{"compound": "NiZnSe2", "space_group": "R-3m", "system": "under -1.6% of biaxial strain in the (0001) plane ({111} on the underlying cubic axes)", "method": "PBE", "unit cell dimension a [Å]": 3.573, "cell length c [Å]": 18.57}
{"compound": "AlIn2As2Sb", "space_group": "Imm2, no. 44", "method": "PBE", "unit cell dimension a [Å]": 4.360, "b lattice parameter [Å]": 4.396, "cell length c [Å]": 18.58}
{"compound": "WSiC2", "space_group": "P3m1, no. 156", "system": "chromium incorporated on the tungsten sublattice (site 1 of 2), site fraction 1/8", "method": "PBEsol", "unit cell dimension a [Å]": 3.085, "cell length c [Å]": 10.97, "mean dopant–neighbour distance over the 4 closest atoms [Å]": 1.927, "volumetric strain based on volume per atom [%]": -1.061}
{"compound": "ordered Sc0.5In0.5N", "system": "(010)-oriented film, ~9 Å thick", "method": "PBEsol", "unit cell dimension a [Å]": 3.243, "b lattice parameter [Å]": 6.404, "mean NN distance [Å]": 2.232, "separation of the outermost nuclei along the surface normal [Å]": 6.925}
{"compound": "GeSi3C3Sn", "space_group": "P3m1, no. 156", "method": "PBE", "unit cell dimension a [Å]": 3.403, "cell length c [Å]": 11.40, "volumetric mass density [g/cm3]": 4.526, "mean NN distance [Å]": 1.968, "minimum interatomic distance [Å]": 1.871}
{"compound": "SnSSe", "space_group": "P3m1, no. 156", "system": "-1.2% biaxial strain in the (0001) plane", "method": "PBE+D3(BJ)", "unit cell dimension a [Å]": 3.710, "cell length c [Å]": 5.956}
{"compound": "Ru2MoNb", "space_group": "P4/mmm, no. 123", "system": "vanadium incorporated on the niobium sublattice, site fraction 1/8", "method": "PBEsol", "unit cell dimension a [Å]": 2.825, "cell length c [Å]": 7.403, "mean dopant–neighbour distance over the 12 closest atoms [Å]": 2.727, "volumetric strain based on volume per atom [%]": -0.905}
{"compound": "SnAgSe2", "space_group": "R-3m, no. 166", "system": "sulfur incorporated on the selenium sublattice, site fraction 1/14", "method": "PBE", "unit cell dimension a [Å]": 4.058, "cell length c [Å]": 19.70, "mean dopant–neighbour distance over the 6 closest atoms [Å]": 2.800, "volumetric strain based on volume per atom [%]": -0.795}
{"compound": "Al7Ni6Ru", "space_group": "P4/mmm, no. 123", "system": "iron incorporated on the nickel sublattice (site 1 of 3), 8.33% Fe doping", "method": "PBE", "unit cell dimension a [Å]": 2.939, "cell length c [Å]": 20.00, "mean dopant–neighbour distance over the 14 closest atoms [Å]": 2.678, "volumetric strain based on volume per atom [%]": -0.099}
{"compound": "ZrCl", "system": "atomically thin sheet", "method": "PBEsol", "unit cell dimension a [Å]": 3.391, "separation of the outermost nuclei along the surface normal [Å]": 5.824}
{"compound": "MoW2GeSi5", "space_group": "P1, no. 1", "system": "indium incorporated on the germanium sublattice, site fraction 1/4", "method": "PBEsol", "unit cell dimension a [Å]": 4.577, "b lattice parameter [Å]": 4.559, "cell length c [Å]": 6.467, "mean dopant–neighbour distance over the 10 closest atoms [Å]": 2.705, "volumetric strain based on volume per atom [%]": 1.286}
{"compound": "PdMn3Te4", "space_group": "C2/m, no. 12", "method": "PBE", "unit cell dimension a [Å]": 14.07, "b lattice parameter [Å]": 4.153, "cell length c [Å]": 7.213}
{"compound": "Ti3SrBa2O9", "space_group": "Cmmm, no. 65", "method": "r²SCAN", "unit cell dimension a [Å]": 5.618, "b lattice parameter [Å]": 16.84, "cell length c [Å]": 3.969, "volumetric mass density [g/cm3]": 5.749, "mean NN distance [Å]": 2.142, "average distance from Ti to its 6 nearest neighbors [Å]": 1.985}
{"compound": "CuAg", "system": "(001)-oriented film, ~9 Å thick", "method": "PBEsol", "unit cell dimension a [Å]": 2.784, "b lattice parameter [Å]": 9.389, "mean NN distance [Å]": 2.556, "separation of the outermost nuclei along the surface normal [Å]": 7.004}
{"compound": "MgScB4", "space_group": "Pmmm", "method": "PBEsol", "unit cell dimension a [Å]": 3.109, "b lattice parameter [Å]": 3.498, "cell length c [Å]": 5.319}
{"compound": "ScGe2SbTe5", "space_group": "P3m1, no. 156", "system": "arsenic incorporated on the tellurium sublattice (next to 3 Ge and 3 Sb), site fraction 1/20", "method": "rev-vdW-DF2", "unit cell dimension a [Å]": 4.185, "cell length c [Å]": 17.05, "mean dopant–neighbour distance over the 6 closest atoms [Å]": 2.888, "volumetric strain based on volume per atom [%]": -1.417}
{"compound": "TiZnO3", "space_group": "Pna21, no. 33", "method": "PBE", "unit cell dimension a [Å]": 5.347, "b lattice parameter [Å]": 5.088, "cell length c [Å]": 7.673, "volumetric mass density [g/cm3]": 5.131, "mean NN distance [Å]": 1.895, "minimum interatomic distance [Å]": 1.829, "measured": "TiZnO3 (R-3): density 5.12 g/cm³ (298 K)"}
{"compound": "Ni8Ge5Si3", "space_group": "Pm", "system": "Bi substituting for Ge (site 5 of 5), 1 in 10", "method": "PBE", "unit cell dimension a [Å]": 5.361, "b lattice parameter [Å]": 3.469, "cell length c [Å]": 11.67, "mean dopant–neighbour distance over the 6 closest atoms [Å]": 2.603, "volumetric strain based on volume per atom [%]": 3.081}
{"compound": "ZnCdSeTe", "space_group": "Pmm2, no. 25", "system": "arsenic incorporated on the selenium sublattice, site fraction 1/8", "method": "PBE", "unit cell dimension a [Å]": 4.297, "b lattice parameter [Å]": 4.379, "cell length c [Å]": 6.264, "mean dopant–neighbour distance over the 4 closest atoms [Å]": 2.526, "volumetric strain based on volume per atom [%]": -0.344}
{"compound": "Al2In2PAs3", "space_group": "R3m, no. 160", "method": "LDA", "unit cell dimension a [Å]": 4.084, "cell length c [Å]": 40.00}
{"compound": "Al2CoRh", "space_group": "P4/mmm, no. 123", "method": "PBE", "unit cell dimension a [Å]": 2.940, "cell length c [Å]": 5.829, "volumetric mass density [g/cm3]": 7.113, "mean NN distance [Å]": 2.517, "minimum interatomic distance [Å]": 2.495}
{"compound": "SnNi3", "space_group": "P63/mmc, no. 194", "method": "PBE", "unit cell dimension a [Å]": 5.312, "cell length c [Å]": 4.258, "measured": "a = 5.29 Å (SnNi3 type, low-temperature form)"}
{"compound": "ordered Sb2Se1.5Te1.5", "system": "atomically thin sheet", "method": "LDA", "unit cell dimension a [Å]": 4.075, "b lattice parameter [Å]": 11.29, "mean NN distance [Å]": 2.759, "separation of the outermost nuclei along the surface normal [Å]": 11.78, "average distance from Te to its 2 nearest neighbors [Å]": 2.918}
{"compound": "LiAgF2", "space_group": "I-42d", "system": "Pb substituting for Li, 1 in 8", "method": "PBE", "unit cell dimension a [Å]": 5.179, "cell length c [Å]": 8.744, "mean dopant–neighbour distance over the 4 closest atoms [Å]": 2.352, "volumetric strain based on volume per atom [%]": 6.033}
{"compound": "ordered Ga0.75Al0.25As", "space_group": "Cm, no. 8", "method": "PBE", "unit cell dimension a [Å]": 15.11, "b lattice parameter [Å]": 4.065, "cell length c [Å]": 7.028, "volumetric mass density [g/cm3]": 4.658, "mean NN distance [Å]": 2.489, "cell angle beta (conventional cell) [deg]": 117.7}
{"compound": "ordered Ge1.5Si1.5N4", "space_group": "P-6, no. 174", "system": "sulfur incorporated on the nitrogen sublattice (next to 3 Ge), site fraction 1/16", "method": "PBEsol", "unit cell dimension a [Å]": 7.985, "cell length c [Å]": 3.025, "mean dopant–neighbour distance over the 3 closest atoms [Å]": 2.252, "volumetric strain based on volume per atom [%]": 5.037}
{"compound": "alpha-Al2O3", "space_group": "R-3c", "method": "PBE", "unit cell dimension a [Å]": 4.809, "cell length c [Å]": 13.12, "measured": "a = 4.758 Å (sapphire)"}
{"compound": "hawleyite (CdS)", "system": "selenium incorporated on the sulfur sublattice, site fraction 1/16", "method": "PBE", "unit cell dimension a [Å]": 5.949, "mean dopant–neighbour distance over the 4 closest atoms [Å]": 2.662, "volumetric strain based on volume per atom [%]": 0.844}
{"compound": "Ru2LaSi2", "space_group": "I4/mmm, no. 139", "method": "r²SCAN", "unit cell dimension a [Å]": 4.230, "cell length c [Å]": 9.978, "measured": "a = 4.22, c = 9.951 Å (diffraction)"}
{"compound": "Ce2O3", "system": "(0001)-oriented film, ~12 Å thick", "method": "PBEsol", "unit cell dimension a [Å]": 3.789, "mean NN distance [Å]": 2.356, "separation of the outermost nuclei along the surface normal [Å]": 10.17}
{"compound": "ordered ZnS0.5Se0.5", "space_group": "P3m1, no. 156", "method": "PBE", "unit cell dimension a [Å]": 3.949, "cell length c [Å]": 12.94}
{"compound": "Mo2W2Nb", "space_group": "I4mm, no. 107", "system": "lead incorporated on the molybdenum sublattice (next to 4 Nb and 4 W), 25% Pb doping", "method": "PBE", "unit cell dimension a [Å]": 3.213, "cell length c [Å]": 16.61, "mean dopant–neighbour distance over the 8 closest atoms [Å]": 2.905, "volumetric strain based on volume per atom [%]": 4.878}